Simulation summary

With r2SCAN+SOC, we obtain for NaBeInF4 [P2_1/m] a SOC-induced valence-band spin splitting of 0.00 meV, a valence-band spin-splitting coefficient α of 0.00 eV Å, a magnitude of the conduction-band spin splitting of 0.00 meV and a spin-splitting coefficient αCB of 0.00 eV Å. With r2SCAN, we obtain for NbNi15Ge4 [P4/mmm] a volume-specific absorption cross-section σ_abs/V of a small sphere in H₂O (400–700 nm) of 14 μm²/μm³ and a volume-specific absorption cross-section σ_abs/V of a small sphere in H₂O (700–1350 nm) of 2.4 μm²/μm³. With r2SCAN, we obtain for MgRuPtSn [Pmmm] a number of electrons in occupied 4d states per Ru atom of 7.8, a centroid of the occupied Ru 4d PDOS (EF = 0) of -2.16 eV, a number of electrons in occupied 5d states per Pt atom of 9.2, a centroid of the occupied Pt 5d PDOS (EF = 0) of -3.82 eV, a number of electrons in occupied 5s states per Sn atom of 1.3 and a centroid of the occupied Sn 5s PDOS (EF = 0) of -8.89 eV. With r2SCAN, we obtain for Fe3Sn [Pm-3m] a net magnetization of 1.98 μB/atom. When Fe3Sn (P63/mmc) is measured, the saturation moment per atom is 1.7 μB (single crystal, 2 K, SQUID magnetometry). Calculations on Ra4SeS3 [Cmmm] with r2SCAN+rVV10 yield an average electron effective mass of 0.45 m_e. Calculations on Rb2NpCl8 [C2/m] with r2SCAN+U yield a magnetic moment at the Np site of 2.87 μ_B. Calculations on Y4RhAg [F-43m] with r2SCAN yield an elastic stiffness C11 of 94.1 GPa, an elastic stiffness C12 of 45.4 GPa and an elastic stiffness C44 of 24.9 GPa. With r2SCAN+rVV10, we obtain for Y5Sb4Te [I4/m] a volume-specific absorption cross-section σ_abs/V of a small sphere in H₂O (400–700 nm) of 12 μm²/μm³ and a volume-specific absorption cross-section σ_abs/V of a small sphere in H₂O (700–1350 nm) of 4.1 μm²/μm³. Calculations on PdPt6Cu [Fm-3m] with r2SCAN yield an elastic stiffness C11 of 326 GPa, an elastic stiffness C12 of 212 GPa and an elastic stiffness C44 of 93.1 GPa. Calculations on CrRh4 [I4/mmm] with r2SCAN yield a formation energy from the elements of -0.08 eV/atom. Calculations on Mg2Cu3In3 [P6_3/mcm] with r2SCAN yield an unscreened plasma energy of the conduction electrons of 6.44 eV, a lowest principal unscreened plasma frequency of 6.05 eV, a first (lowest) plasmon energy of 11.75 eV, a plasmonic quality factor −ε1/ε2 at 633 nm of 0.72, a solar-weighted absorptance of an optically thick sample of 20 % and a luminous transmittance of a 10 nm thick film of 14 %. With r2SCAN, we obtain for LaPdAu [P-62m] a number of electrons in occupied 5d states per La atom of 2.1, a centroid of the occupied La 5d PDOS (EF = 0) of -2.78 eV, a number of electrons in occupied 4f states per La atom of 0.2, a centroid of the occupied La 4f PDOS (EF = 0) of -2.61 eV, a number of electrons in occupied 4d states per Pd atom of 9.3 and a centroid of the occupied Pd 4d PDOS (EF = 0) of -3.04 eV.